DFT results

LaVMnP2 (I-4m2, tetragonal) by PET-OMat-S (machine-learned potential) (remark: without LO-TO splitting) → top optical phonon 372 cm⁻¹
Cs2LiNF6 (Fm-3m), at 6 GPa by DFT (LDA) → computed smallest direct gap 2.987 eV
HfZrMo4O16 (C2), at 10 GPa by hybrid DFT (HSE06) → computed smallest direct gap 4.345 eV
Zn4InPbSi2As8 (Amm2, orthorhombic), +2% uniaxial strain along [010] by DFT (LDA) → computed band gap 0.0 eV
NiPd3 (P4/nmm, tetragonal) by DFT-PBEsol → volume 14 Å³ per atom
Mn2Au3 (I4/mmm, tetragonal), +2% biaxial strain in the (001) plane by DFT (LDA) → volume 16 Å³ per atom
CaCuAl4Ge2 (R-3m) by AM05 (remark: doubtful: it includes the strain energy of another functional's geometry) → energy of formation -0.3 eV per atom
Al4N3Sb (P-4m2, tetragonal) by DFT (LDA) → computed band gap 0.0 eV
C6H14O5 (C2, monoclinic), at 4.5 GPa by rVV10 (remark: doubtful) → hole mass (harmonic mean over directions) 2.107 m_e
PbGe13Si2 (P3m1, trigonal) by PET-OMAD-S (machine-learned potential) → shear modulus (Hill average) 33.91 GPa, Young's modulus (Hill average) 85.82 GPa, elastic constant C11 108.5 GPa, elastic constant C12 38.06 GPa, elastic constant C13 32.90 GPa, elastic constant C33 124.8 GPa
B-Ta2O5 (C2/c, monoclinic) by evGW0@r2SCAN → computed smallest direct gap 5.194 eV [expt.: Ta2O5 (Amm2): band gap 4.0 eV (powder, diffuse reflectance)]
YCoIr4 (Cmmm), at 10 GPa by DFT (r2SCAN) → computed band gap 0.0 eV
VPO5 (P42/mbc, tetragonal) by hybrid DFT (HSE06) → computed band gap 3.4 eV
Li2TeS4 (I-42m, tetragonal) by DFT (r2SCAN) → computed smallest direct gap 2.037 eV
B6NP5 (Pmm2), -1.5% biaxial strain in the (001) plane by DFT (r2SCAN) → volume 10 Å³ per atom
Nb6FeAl2 (P-62m, hexagonal) by r2SCAN+rVV10 → energy of formation -0.1 eV per atom
Mg4RhPd2Ag (R-3m, rhombohedral) by DFT-PBEsol → computed band gap 0.0 eV
KSeO4 (P-1, triclinic) by vdW-DF2 → mean electron mass 1.15 electron masses
BeCu2I4 (I-42m, tetragonal) by DFT (r2SCAN) → elastic Debye temperature 180.6 K
InAl3As2P2 (P3m1, trigonal) by hybrid DFT (HSE06) → lattice constant a 4.008 Å, lattice constant c 13.17 Å, density 3.693 g/cm³, mean distance to the nearest neighbour 2.420 Å, shortest distance from P to its first shell of neighbours 2.367 Å, longest distance from P to its first shell of neighbours 2.502 Å
Ta4InGa (C2/m), +2% biaxial strain in the (001) plane by DFT-PBEsol → density of states within about 0.2 eV of the Fermi level 0.800 states/eV per atom, energy relative to the unstrained cell 7.174 meV/atom, mean in-plane stress, positive in tension 3.347 GPa
Ni2Ag2Cu3Al3 (Cm, monoclinic), at 6 GPa by DFT (r2SCAN) → lattice constant a 12.34 Å, lattice constant b 3.849 Å, lattice constant c 5.970 Å, density 7.578 g/cm³, mean distance to the nearest neighbour 2.400 Å, shortest distance from Cu to its first shell of neighbours 2.308 Å
Na3Ba3Sb2Bi (P-62m, hexagonal) by DFT (r2SCAN) → elastic Debye temperature 201.7 K
alpha-Ga2O3 (R-3c, rhombohedral) by M06-SX → computed smallest direct gap 5.264 eV, hole mass (harmonic mean over directions) 1.231 m_e [expt.: smallest direct gap 5.3 eV (α (corundum))]
Rh6ZnPt (Cmmm, orthorhombic) by hybrid DFT (HSE06) → computed band gap 0.0 eV
LiHF2 (R-3m, rhombohedral) by DFT-PBEsol → bulk modulus 51 GPa
Au3Sb (Pm-3m, cubic) by DFT-PBEsol → volume 19 Å³ per atom
MnRu2Co3 (C2/m, monoclinic) by HISS → net moment 2.0 μB per atom
TiPt2S5Se (P3m1, trigonal), +2% biaxial strain in the (0001) plane by rev-vdW-DF2 → density of states within about 0.2 eV of the Fermi level 0.185 states/eV per atom, energy relative to the unstrained cell 7.988 meV/atom, mean in-plane stress, positive in tension 3.442 GPa
C6H6N2O2 (Pna21) by rVV10 → mean electron mass 2.88 electron masses
Ni6PdCo (P4/mmm, tetragonal) by DFT (r2SCAN) (remark: doubtful: it includes the strain energy of another functional's geometry) → energy of formation 0.0 eV per atom
FrRb2VTe4 (I-42m, tetragonal) by SOGGA11 → volume 59 Å³ per atom